Simulation summary

Formula & Space group & Case & experimental value & Theory & Remark & Result \\
\hline
intermetallic TiW & Fd3̄m, cubic & - & - & r2SCAN meta-GGA & - & maximum on-site magnetic moment 0.66 μB; saturation magnetization 0.30 T; abs(P(EF)) 23 %; energy change from FM to the most stable non-FM ordering 7 meV per magnetic atom \\
intermetallic Ti₂CoCu & Fm3̄m, cubic & - & - & r2SCAN meta-GGA & - & crystallographic density Dx 6.52 g/cm^3; formation energy with respect to competing phases 59 meV atom⁻¹; energy of cohesion 4.70 eV per atom; N(EF) 0.43 per eV per atom \\
cesium scandium selenide CsScSe₂ & R3̄m, rhombohedral & temperature: 300, bands: hse06, carriers: electrons, doping: 19 & - & AMSET without the carriers' screening of phonons (r2SCAN's bands fitted to HSE06's, with spin-orbit coupling) & - & Seebeck coefficient calculated with AMSET at 300 K and an electron concentration of 10¹⁹ cm⁻³ -308 uV/K; maximum n-type power factor at 300 K (AMSET) 6.1 μW/(cm K²); (S²σ)_max along the best-performing axis (n-type, T = 300 K, AMSET) 6.7 μW/(cm K²); n-type power factor anisotropy at 300 K (AMSET, best-axis peak over worst-axis value at the same doping) 1.4; maximum n-type thermoelectric figure of merit at 300 K for an assumed κL 0.15 \\
SiC & Pnma & - & SiC (F-43m): formation enthalpy = -73.1 kJ/mol (give or take 0.033, at 298 K) & HSE06 hybrid DFT & - & formation enthalpy -0.20 eV per atom \\
LuYO2S & P3m1 & temperature: 300 & - & Boltzmann equation in the hybrid HSE06 & - & Tr(κph)/3 at 300 K at the HSE06 level 12.3 W m⁻¹ K⁻¹; smallest principal value of the HSE06 BTE lattice thermal conductivity tensor at 300 K 8.39 W m⁻¹ K⁻¹; max-to-min anisotropy ratio of the phonon thermal conductivity at 300 K from HSE06 BTE calculations 1.69; phonon ⟨Γ/ω⟩ at 300 K (HSE06, BTE) 1.16 %; wave-like tunneling fraction of κL at 300 K from the Boltzmann transport equation with HSE06 0.84 % \\
Ti₃N₂S₂ & R3̄m, rhombohedral & - & - & r2SCAN meta-GGA & - & formation enthalpy -1.64 eV per atom \\
barium platinum germanide BaPt₃Ge₂ & P6/mmm, hexagonal & - & - & r2SCAN meta-GGA & - & formation enthalpy -0.67 eV per atom \\
ScMo₂C₂H & Imm2, orthorhombic & spin-orbit: if heavy & - & anisotropic Eliashberg theory in r2SCAN & - & r2SCAN superconducting critical temperature from the anisotropic Eliashberg equations with any spin–orbit coupling (SOC) correction applied 10.7 K \\
palladium tin sulfide Pd₂SnS₆ & P3̄m1, trigonal & - & - & r2SCAN+rVV10 & - & volume 20.5 Å3/atom \\
In2BiP & I-42d & - & - & r2SCAN meta-GGA & - & width of the photon-energy range with indefinite permittivity 0.00 eV; chroma 4; perceptual lightness L* 70; a* (+ red, − green) 2; b* value 3; flat-surface solar absorptance 59 % \\
hafnium(IV) silicate & P6₄22, hexagonal & - & HfSiO4 (amorphous): band gap = 6.0 eV & PBE0 & - & theoretical band-gap energy 7.11 eV \\
indium antimonide InSb₂ & P3̄m1, trigonal & (011̄2) face & - & r2SCAN meta-GGA & perhaps lowered by a distortion & surface energy γ 0.31 J/m^2 \\
ScHfIr₂BiTe & I4̄, tetragonal & - & - & r2SCAN meta-GGA & - & crystallographic density Dx 12.15 g/cm^3; energy of cohesion 5.73 eV per atom; N(EF) 0.00 per eV per atom \\
Sc₆GeSe₅ & C2/m, monoclinic & - & - & r2SCAN meta-GGA & - & electron-phonon resistivity at 300 K 29.6 μΩ·cm \\
Na2TiCl6 & P-3m1 & - & - & r2SCAN+U+rVV10 & - & crystallographic density Dx 2.38 g/cm^3; formation energy with respect to competing phases 35 meV atom⁻¹ \\
titanium tin sulfide TiSnS₄ & P2/m, monoclinic & - & - & rev-vdW-DF2 & - & net magnetic moment μ 0.00 μB per atom \\
Mo3O3N & P63/m & - & - & r2SCAN, with independent particles & - & thin-film extinction coefficient (k) at λ = 193 nm 1.31; optical constant n of the film at a wavelength of 193 nm 2.33 \\
potassium iodide & P6₃/mmc, hexagonal & - & KI (Fm-3m): volume = 43.78 Å³/atom (diffraction) & r2SCAN meta-GGA & - & volume 44.7 Å3/atom \\
magnesium zinc oxide MgZnO₂ & Pna2₁, orthorhombic & (010) face & - & r2SCAN meta-GGA & - & surface energy γ 1.35 J/m^2 \\
scandium mercury oxide Sc₃HgO & Pm3̄m, cubic & - & - & r2SCAN meta-GGA & - & volume 17.0 Å3/atom \\
wurtzite indium mononitride & P6₃mc, hexagonal & - & density = 6.88 g/cm³ (wurtzite, 300 K), cohesive energy = 3.86 eV per atom (heats of formation) & r2SCAN meta-GGA & - & crystallographic density Dx 6.86 g/cm^3; energy of cohesion 3.69 eV per atom \\
calcium lead zirconium oxide CaPbZr₂O₆ & Pmc2₁, orthorhombic & temperature: 300 & - & Boltzmann equation in the hybrid HSE06 & - & average κL at 300 K (HSE06, BTE) 1.56 W m⁻¹ K⁻¹; smallest principal value of the HSE06 BTE lattice thermal conductivity tensor at 300 K 1.39 W m⁻¹ K⁻¹; max-to-min anisotropy ratio of the phonon thermal conductivity at 300 K from HSE06 BTE calculations 1.21; phonon ⟨Γ/ω⟩ at 300 K (HSE06, BTE) 5.42 %; wave-like tunneling fraction of κL at 300 K from the Boltzmann transport equation with HSE06 41.80 % \\
barium magnesium telluride Ba₂MgTe₃ & Pnma, orthorhombic & temperature: 300 & - & Boltzmann equation in PET-MAD, on a structure that the potential relaxed and DFT didn't & - & average phonon thermal conductivity at 300 K from Boltzmann transport with an ML potential 1.09 W m⁻¹ K⁻¹; phonon thermal conductivity in the direction of highest conductivity at 300 K from Boltzmann transport calculations with an ML potential 1.48 W m⁻¹ K⁻¹; lattice contribution to the thermal conductivity at 300 K, minimized over direction (Boltzmann equation, ML interatomic potential) 0.78 W m⁻¹ K⁻¹; κph anisotropy ratio (max/min, 300 K, MLFF + BTE) 1.90; average isotopically pure lattice thermal conductivity at 300 K (BTE, machine-learning potential) 1.15 W m⁻¹ K⁻¹; phonon ⟨Γ/ω⟩ at 300 K (MLIP, BTE) 1.46 % \\
InGaHf3N3SeCl & P-3 & - & - & r2SCAN+rVV10 & - & crystallographic density Dx 8.34 g/cm^3; formation energy with respect to competing phases 43 meV atom⁻¹; energy of cohesion 6.01 eV per atom; N(EF) 0.11 per eV per atom \\
PtGeS & Pca2₁, orthorhombic & - & - & r2SCAN+rVV10 & - & compression modulus 154 GPa \\
strontium cobalt titanium oxide SrCoTi₂O₆ & Pmn2₁, orthorhombic & - & - & r2SCAN+U & - & modulus of elasticity in shear 98 GPa; Young modulus 245 GPa \\
hafnium zirconium nitride HfZrN₂ & P4/mmm, tetragonal & - & - & r2SCAN meta-GGA & - & crystallographic density Dx 10.46 g/cm^3; formation energy with respect to competing phases 64 meV atom⁻¹; energy of cohesion 7.31 eV per atom; N(EF) 0.31 per eV per atom \\
LiCu2Sn & P63/mmc & - & - & r2SCAN meta-GGA & - & compression modulus 86 GPa \\
lithium scandium tin oxide LiScSn₃O₈ & P6₃mc, hexagonal & - & - & HSE06 hybrid DFT & - & volume 12.3 Å3/atom \\
nickelous fluoride & Pbcn, orthorhombic & - & NiF2 (P42/mnm): band gap = 9.0 eV, density = 4.72 g/cm³ (pycnometry in benzene) & HSE06 hybrid DFT & - & theoretical Eg (direct) 6.16 eV; crystallographic density Dx 4.84 g/cm^3; formation energy with respect to competing phases 14 meV atom⁻¹ \\
calcium magnesium germanide Ca₂MgGe₂ & P4/mbm, tetragonal & - & - & r2SCAN, from the Fermi surface & - & ⟨ħω_p⟩ 2.89 eV \\
K₆Mg₃As₄S₁₆ (211) & I4̄3d, cubic & - & - & r2SCAN meta-GGA & - & surface energy γ 0.42 J/m^2 \\